Computed values

| Formula | Symmetry | System | Theory | Result | measured |
|---|---|---|---|---|---|
| Ta2CSi | Pmm2, No. 25 | - | SCAN | volume 14 Å³ per atom | - |
| wurtzite CdTe | P63mc | - | PET-OMAD-S (machine-learned potential) | energy of formation -0.4 eV per atom | CdTe (F-43m): formation enthalpy -102 kJ/mol (298 K) |
| Al | Fm-3m | at 10 GPa | PBEsol | volume 15 Å³ per atom | Al (Fm-3m) at ambient pressure: volume 16.60 Å³/atom (diffraction) |
| Ta2WN3 | P-62m, No. 189 | - | PBE | volume 11 Å³ per atom | - |
| zinc-blende InP | F-43m | - | PBEsol | volume 25 Å³ per atom | volume 25.41 Å³/atom (diffraction) |
| L10 TiGa | P4/mmm | - | PBEsol | elastic constant C13 97.28 GPa; elastic constant C33 198.2 GPa; elastic constant C44 116.9 GPa; Poisson's ratio (Hill average) 0.255; longitudinal speed of sound in a polycrystal 5.949 km/s; transverse speed of sound in a polycrystal 3.411 km/s | - |
| SrGaGeH | P3m1 | - | LAK | volume 20 Å³ per atom | - |
| AuAgIn | F-43m, No. 216 | - | PET-OMat-S (machine-learned potential) | volume 23 Å³ per atom | - |
| GaP | - | at 0.5 GPa | LDA+SOC | calculated smallest direct gap 1.776 eV | GaP (F-43m) at ambient pressure: smallest direct gap 2.89 eV |
| LaNi | Cmcm, No. 63 | - | PET-MAD-S 1.6 (machine-learned potential) | volume 22 Å³ per atom | - |
| hcp Cd | - | - | PBEsol | bulk modulus 59 GPa | bulk modulus 46.7 GPa (hcp) |
| CsCl-type MgRh | Pm-3m, No. 221 | - | optB88-vdW | volume 15 Å³ per atom | volume 14.88 Å³/atom (diffraction) |